Calculated properties

At the PBEsol level, Zr2Hf2C3N (I4/mmm) shows a density of 9.985 g/cm³, a mean distance to the nearest neighbour of 2.304 Å, a lattice constant a of 4.609 Å, a lattice constant c of 9.231 Å, a mean distance from N to its 6 nearest neighbours of 2.307 Å and a mean distance from C to its 6 nearest neighbours of 2.305 Å.
At the PBE0@PBE level, zinc-blende MgTe shows a calculated widest gap near the Fermi level of 3.843 eV and a calculated gap between filled and empty levels of 3.843 eV. When it is measured, the band gap is 3.6 eV.
At the r²SCAN+rVV10 level, the neutral point defect V_Pd in PdPtTe₄ (#14) (24-atom cell) shows a mean outward shift of the defect site's first shell of neighbours of -0.014 Å and a largest shift of a host atom of 0.071 Å.
According to PBE, the (010) facet of AlBN₂ (#8) (8.2 Å film) has a mean distance to the nearest neighbour of 1.571 Å, a distance between the film's outermost nuclei of 7.032 Å and a shortest distance between two atoms of 1.441 Å.